BaNi2Si2 (space group I4/mmm) by r2SCAN meta-GGA → volume 19.5 Å³/atom; vs measured: BaNi2Si2 (Cmcm): volume = 19.70 Å³/atom (diffraction)
LuBiS3 (space group R3c) by HSE06 hybrid DFT → volume 25.8 Å³/atom
Ta3Al (space group Cmcm) by revTPSS → volume 17.0 Å³/atom
ScNb2O6 (space group P21/c) by r2SCAN meta-GGA → volume 11.9 Å³/atom